Calculated properties

Crystal	Space group	System	Method	Remark	Result	expt.
Li2ScTa	Pmm2	+1.5% [100] uniaxial strain, lateral dimensions fixed	DFT (LDA)	-	average band velocity magnitude at EF 3.254 10⁵ m/s; elastic strain energy 1.491 meV/atom; uniaxial tensile stress (negative in compression) 1.955 GPa	-
SnTiN2	R-3m	under an applied pressure of 15 GPa	DFT-r2SCAN	-	average band velocity magnitude at EF 2.701 10⁵ m/s	-
NiAs	F-43m	-	DFT-PBE	doubtful	average band velocity magnitude at EF 6.339 10⁵ m/s	-
NiAgCu	P3m1	-	DFT-PBEsol	doubtful	average band velocity magnitude at EF 4.670 10⁵ m/s	-
AuAg	P-6m2	-	LAK	-	average band velocity magnitude at EF 13.62 10⁵ m/s	-
CoCu	Pmmn	-	TPSS	doubtful	average band velocity magnitude at EF 3.156 10⁵ m/s	-
TiSSe	R3m	-	DFT (LDA)	-	average band velocity magnitude at EF 2.041 10⁵ m/s	-
CsCl-type AuLi	Pm-3m	-	BLYP	doubtful	average band velocity magnitude at EF 11.17 10⁵ m/s	-
hcp Cd	-	(0001) in-plane biaxial strain of -1%	DFT-PBE	-	average band velocity magnitude at EF 12.74 10⁵ m/s; elastic strain energy 2.569 meV/atom; mean in-plane stress σ∥ (positive = tensile) -1.468 GPa	-
HfN	P-6m2	-	DFT-PBEsol	doubtful	average band velocity magnitude at EF 3.497 10⁵ m/s	-
4H-Ag	-	+6.75% shear, axes [1-100] and [0001]	RPBE+D3	doubtful	average band velocity magnitude at EF 12.95 10⁵ m/s	-
AgIn	P3m1	+1.6% uniaxial strain along [0001]	DFT (LDA)	-	average band velocity magnitude at EF 9.157 10⁵ m/s	-
LuIn3	Pm-3m	-	DFT-PBEsol	-	average band velocity magnitude at EF 7.876 10⁵ m/s; Hill shear modulus 28.94 GPa; VRH-averaged elastic modulus E 75.37 GPa; elastic constant C11 98.48 GPa; elastic constant C12 45.86 GPa; elastic constant C44 30.85 GPa	-
Al2Sn	I4/mmm	with the lattice vectors of Al2Pb	DFT (LDA)	-	average band velocity magnitude at EF 11.58 10⁵ m/s	-
AlCu	R-3m	-	DFT-PBE	doubtful	average band velocity magnitude at EF 7.697 10⁵ m/s	-
ZrN	P63/mmc	(11-20) in-plane biaxial strain of -1.5%	DFT-PBEsol	doubtful	average band velocity magnitude at EF 4.815 10⁵ m/s	-
AgCuAu	I4mm	-	MS2	doubtful	average band velocity magnitude at EF 10.54 10⁵ m/s	-
L12 TiPd3	Pm-3m	-	WC	-	average band velocity magnitude at EF 2.542 10⁵ m/s	-
PbCuTe2	P4/mmm	-	DFT (LDA)	doubtful	average band velocity magnitude at EF 5.361 10⁵ m/s	-
TeSe3	P4/mmm	-	r2SCAN+D3(BJ)	-	average band velocity magnitude at EF 12.84 10⁵ m/s	-
IrCo3	Pm-3m	with the lattice vectors of TaCo3	AM05	doubtful	average band velocity magnitude at EF 2.749 10⁵ m/s	-
AuSn2	Fm-3m	-	DFT (LDA)	doubtful	average band velocity magnitude at EF 9.584 10⁵ m/s	-
MgEu	Pm-3m	-3% uniaxial strain parallel to [001]	DFT-r2SCAN	-	average band velocity magnitude at EF 2.533 10⁵ m/s; largest atomic spin magnetic moment 6.567 μB	-
NbTaCo2	P4/mmm	-	revPBE	-	average band velocity magnitude at EF 3.432 10⁵ m/s; largest atomic spin magnetic moment 1.456 μB	-
LaIn3	Pm-3m	-	PBE+SOC	doubtful	average band velocity magnitude at EF 5.666 10⁵ m/s	-
rock-salt AgF	-	+2.4% uniaxial strain parallel to [001]	DFT (LDA)	-	average band velocity magnitude at EF 2.423 10⁵ m/s; elastic strain energy 0.407 meV/atom; uniaxial tensile stress (negative in compression) 0.784 GPa	-
hcp Zn	P63/mmc	-	r2SCAN+SOC	-	average band velocity magnitude at EF 15.09 10⁵ m/s	-
Ni2NF	P-4m2	-	DFT-PBEsol	-	average band velocity magnitude at EF 1.702 10⁵ m/s	-
B2 ZrRu	Pm-3m	at 2 GPa	DFT-PBE	doubtful	average band velocity magnitude at EF 6.472 10⁵ m/s	-
L12 LaSn3	-	-	DFT-r2SCAN	-	average band velocity magnitude at EF 6.625 10⁵ m/s; Hill shear modulus 29.77 GPa; VRH-averaged elastic modulus E 76.67 GPa; elastic constant C11 88.57 GPa; elastic constant C12 45.90 GPa; elastic constant C44 37.22 GPa	Young's modulus 64 GPa (nanoindentation), C11 70.5 GPa (295 K, inelastic neutron scattering), C12 42 GPa (295 K, inelastic neutron scattering), C44 33.5 GPa (295 K, inelastic neutron scattering)
BaGd	Pm-3m	(001) in-plane biaxial strain of -2%	DFT-r2SCAN	-	average band velocity magnitude at EF 3.893 10⁵ m/s; largest atomic spin magnetic moment 7.067 μB	-
Sn2AsBr	Amm2	under an applied pressure of 1.5 GPa	DFT (LDA)	-	average band velocity magnitude at EF 4.931 10⁵ m/s	-